Computed values

MgSeO4 (space group Pmn21) was studied in MN12-SX, where its calculated E_gap equals 5.6 eV.
Cd2CuZnO4 (space group P-42m) was studied in HSEsol (remark: doubtful), where its calculated E_gap equals 1.6 eV.
Cd5SSe3Te (space group Imm2) was studied in r2SCAN, where its formation energy from the elements equals -0.7 eV/atom.
Heusler Co2FeSn (space group Fm-3m) was studied in PBEsol+SOC, where its net magnetic moment μ equals 1.4 μB/atom. Experimentally, Co2FeSn (Fm-3m) has a saturation moment per atom of 1.295 μB (film, 5 K, magnetometry).
Within PET-MAD-S 1.6 (machine-learned potential), hexagonal diamond Si (uniaxial [0001] strain of -1%) is found to have an E_strained − E_unstrained of 1.111 meV atom⁻¹ and a uniaxial stress σ (positive in tension) of -1.802 GPa.
Within PET-OMat-S (machine-learned potential), Cs5K3S2Se2 (space group Cm) is found to have a cell volume per atom of 45 Å3/atom.
Within LDA, SnPbC2Si8 (space group P1) is found to have a calculated E_gap of 0.0 eV.
YGaCu2Te4 (space group P2/m) was studied in PBEsol, where its wavenumber of the lowest-lying optical phonon at the Brillouin zone centre (negative if imaginary) equals -54.20 cm⁻¹.
CSi9 (space group I-4) was studied in MS1, where its reciprocal of the direction-averaged inverse hole effective mass equals 0.388 m_0.
Cd4MgSTe4 (space group R3m) was studied in PET-MAD-S 1.6+D3(BJ) (machine-learned potential), where its formation energy from the elements equals -0.7 eV/atom.
Within r2SCAN+D3(BJ), SiP (space group R-3m) (-2% biaxial strain in the (0001) plane) is found to have a lattice strain Δd/d_0 of the (0001) planes of 0.897 %.
TiTaB2 (space group Amm2) was studied in LDA, where its DOS within ~0.2 eV of E_F equals 0.390 states/eV per atom and its average electron speed at the Fermi level equals 4.538 10⁵ m/s.
NbOsSb (space group F-43m) was studied in GAM (remark: without LO-TO splitting), where its highest optical phonon frequency at Γ equals 196 cm⁻¹.
TiPtCu (space group P4/nmm) was studied in vdW-DF2, where its formation energy from the elements equals -0.6 eV/atom.
CsBiS2 (space group R3m) was studied in optB88-vdW (remark: without LO-TO splitting), where its highest optical phonon frequency at Γ equals 247 cm⁻¹.
Within LDA, MgRuSn (space group Pmmm) is found to have a shear sound speed (polycrystalline) of 2.894 km/s and a Debye temperature derived from elastic moduli of 354.5 K.